- cubic perovskite LaGaO3: DFT (r2SCAN) Poisson's ratio (Hill average) 0.257, longitudinal speed of sound in a polycrystal 7.074 km/s, transverse speed of sound in a polycrystal 4.047 km/s, elastic Debye temperature 589.6 K
- B2 AlRh, with the lattice vectors of FeRh: optB88-vdW Poisson's ratio (Hill average) 0.308, longitudinal speed of sound in a polycrystal 6.258 km/s, transverse speed of sound in a polycrystal 3.296 km/s, elastic Debye temperature 460.8 K
- vacancy-ordered double perovskite Cs2WCl6 (space group Fm-3m): DFT (r2SCAN) Poisson's ratio (Hill average) 0.288, longitudinal speed of sound in a polycrystal 2.303 km/s, transverse speed of sound in a polycrystal 1.256 km/s, elastic Debye temperature 133.9 K
- L12 PtCu3: DFT (PBE) Poisson's ratio (Hill average) 0.350, longitudinal speed of sound in a polycrystal 4.438 km/s, transverse speed of sound in a polycrystal 2.130 km/s, elastic Debye temperature 303.6 K
- B1 BaO: rSCAN Poisson's ratio (Hill average) 0.279, longitudinal speed of sound in a polycrystal 4.659 km/s, transverse speed of sound in a polycrystal 2.579 km/s, elastic Debye temperature 307.5 K; vs expt.: Poisson's ratio = 0.297 (rock salt, 298 K, adiabatic, Hill average of single-crystal constants, ultrasonic pulse), longitudinal speed of sound = 4.489 km/s (rock salt, 280 K, adiabatic, Hill average of single-crystal constants, ultrasonic pulse), transverse speed of sound = 2.473 km/s (rock salt, 280 K, adiabatic, Hill average of single-crystal constants, ultrasonic pulse), Debye temperature = 290.9 K (rock salt, 298 K, from elastic constants, Hill average of single-crystal elastic constants, ultrasonic pulse)
- rock-salt CdS: DFT (PBE) Poisson's ratio (Hill average) 0.293, longitudinal speed of sound in a polycrystal 4.552 km/s, transverse speed of sound in a polycrystal 2.462 km/s, elastic Debye temperature 297.1 K; vs expt.: CdS (P63mc): longitudinal speed of sound = 4.47 km/s, transverse speed of sound = 1.8 km/s (300 K); CdS (hexagonal, P63mc): Poisson's ratio = 0.38 (polycrystal, 293 K), Debye temperature = 215 K
- Sc3PbC (space group Pm-3m): WC Poisson's ratio (Hill average) 0.188, longitudinal speed of sound in a polycrystal 5.784 km/s, transverse speed of sound in a polycrystal 3.584 km/s, elastic Debye temperature 446.0 K
- RbF (space group Fm-3m), on the lattice of CsF: DFT (LDA) Poisson's ratio (Hill average) 0.174, longitudinal speed of sound in a polycrystal 2.743 km/s, transverse speed of sound in a polycrystal 1.723 km/s, elastic Debye temperature 194.4 K; vs expt.: unstrained RbF (NaCl structure, Fm-3m): Debye temperature = 212 K (298 K, from elastic constants, from room-temperature elastic constants); unstrained RbF (rock salt, Fm-3m): Poisson's ratio = 0.299 (295 K, Hill average of single-crystal constants, ultrasonic pulse), longitudinal speed of sound = 3.416 km/s (295 K, Hill average of single-crystal constants, ultrasonic pulse), transverse speed of sound = 1.82 km/s (polycrystal)
- NbFeSb (space group F-43m): DFT (PBEsol) Poisson's ratio (Hill average) 0.295, longitudinal speed of sound in a polycrystal 5.841 km/s, transverse speed of sound in a polycrystal 3.148 km/s, elastic Debye temperature 406.7 K; vs expt.: Debye temperature = 375 K (polycrystal, calorimetric, C/T vs T² fit below 11 K)
- cubic SrMoO3 (space group Pm-3m): DFT (PBE) Poisson's ratio (Hill average) 0.303, longitudinal speed of sound in a polycrystal 6.960 km/s, transverse speed of sound in a polycrystal 3.701 km/s, elastic Debye temperature 526.9 K; vs expt.: Debye temperature = 510 K (polycrystal, 89% dense, from elastic constants, ultrasonic pulse-echo sound speeds)
- rock-salt YAs (space group Fm-3m): DFT (PBE) Poisson's ratio (Hill average) 0.224, longitudinal speed of sound in a polycrystal 5.180 km/s, transverse speed of sound in a polycrystal 3.090 km/s, elastic Debye temperature 349.1 K
- SnSTe (space group F-43m): DFT (PBEsol) Poisson's ratio (Hill average) 0.398, longitudinal speed of sound in a polycrystal 2.866 km/s, transverse speed of sound in a polycrystal 1.180 km/s, elastic Debye temperature 131.0 K
- Na3CaBiSe4 (space group P-43m): DFT (PBEsol) Poisson's ratio (Hill average) 0.411, longitudinal speed of sound in a polycrystal 3.334 km/s, transverse speed of sound in a polycrystal 1.293 km/s, elastic Debye temperature 138.3 K
- LaN (space group Fm-3m), on the lattice of TmN: DFT (PBE) Poisson's ratio (Hill average) 0.389, longitudinal speed of sound in a polycrystal 6.564 km/s, transverse speed of sound in a polycrystal 2.796 km/s, elastic Debye temperature 390.0 K; vs expt.: unstrained LaN (B1, Fm-3m): Debye temperature = 300 K (calorimetric, computed per mole of metal atoms, not per mole of all atoms, low-temperature specific heat)
- LuIn3 (space group Pm-3m): DFT (PBE) Poisson's ratio (Hill average) 0.315, longitudinal speed of sound in a polycrystal 3.162 km/s, transverse speed of sound in a polycrystal 1.645 km/s, elastic Debye temperature 188.7 K; vs expt.: Debye temperature = 151 K (single crystal, Grüneisen-Bloch fit to resistivity)
- simple cubic Sb: DFT (r2SCAN) Poisson's ratio (Hill average) 0.312, longitudinal speed of sound in a polycrystal 3.813 km/s, transverse speed of sound in a polycrystal 1.992 km/s, elastic Debye temperature 215.0 K; vs expt.: Sb (R-3m): longitudinal speed of sound = 3420 m/s, or 3.42 km/s, Debye temperature = 200 K (calorimetric, heat capacity Debye fit); Sb (rhombohedral, R-3m): Poisson's ratio = 0.33 (polycrystal, derived from measured elastic moduli); Sb (α-As type, R-3m): transverse speed of sound = 1800 m/s
- zinc-blende SnC (space group F-43m): DFT (LDA) Poisson's ratio (Hill average) 0.236, Vickers hardness (empirical estimate) 13.81 GPa, longitudinal speed of sound in a polycrystal 6.172 km/s, transverse speed of sound in a polycrystal 3.630 km/s, elastic Debye temperature 479.1 K
- vacancy-ordered double perovskite Cs2SnCl6 (space group Fm-3m): DFT (LDA) Poisson's ratio (Hill average) 0.281, longitudinal speed of sound in a polycrystal 2.875 km/s, transverse speed of sound in a polycrystal 1.585 km/s, elastic Debye temperature 173.3 K
- SnHfO4 (space group P-421m): DFT (PBEsol) (remark: doubtful: two programs disagree under PBEsol) Poisson's ratio (Hill average) 0.302, longitudinal speed of sound in a polycrystal 6.424 km/s
- zinc-blende GaSb (space group F-43m): LAK Poisson's ratio (Hill average) 0.211, Vickers hardness (empirical estimate) 5.754 GPa, longitudinal speed of sound in a polycrystal 4.474 km/s, transverse speed of sound in a polycrystal 2.709 km/s, elastic Debye temperature 284.9 K; vs expt.: Poisson's ratio = 0.31 (zincblende), microindentation hardness = 469 kgf/mm² (zinc blende, 20 g load, PMT-3 microhardness tester), longitudinal speed of sound = 4.3 km/s, transverse speed of sound = 2.52 km/s, Debye temperature = 266 K (zincblende, 300 K)
- cubic CaSiO3 perovskite: DFT (PBE) Poisson's ratio (Hill average) 0.218, longitudinal speed of sound in a polycrystal 10.05 km/s, transverse speed of sound in a polycrystal 6.037 km/s, elastic Debye temperature 942.0 K; vs expt.: CaSiO3 (wollastonite, P-1): longitudinal speed of sound = 7.48 km/s, transverse speed of sound = 4.26 km/s, Debye temperature = 594 K (from elastic constants)
- rock-salt YSb (space group Fm-3m): DFT (PBE) Poisson's ratio (Hill average) 0.258, longitudinal speed of sound in a polycrystal 4.277 km/s, transverse speed of sound in a polycrystal 2.444 km/s, elastic Debye temperature 261.0 K
- GaAlO3 (space group Pm-3m), with the lattice vectors of InAlO3: DFT (r2SCAN) Poisson's ratio (Hill average) 0.321, longitudinal speed of sound in a polycrystal 7.242 km/s, transverse speed of sound in a polycrystal 3.715 km/s, elastic Debye temperature 577.8 K
- Si: DFT (r2SCAN) Poisson's ratio (Hill average) 0.214, Vickers hardness (empirical estimate) 10.30 GPa, longitudinal speed of sound in a polycrystal 9.015 km/s, transverse speed of sound in a polycrystal 5.439 km/s, elastic Debye temperature 657.1 K; vs expt.: Poisson's ratio = 0.22 (diamond, single crystal), Vickers hardness = 11.7 GPa (175 g load), longitudinal speed of sound = 9.04 km/s, transverse speed of sound = 5.33 km/s, Debye temperature = 658 K (diamond, below 4 K)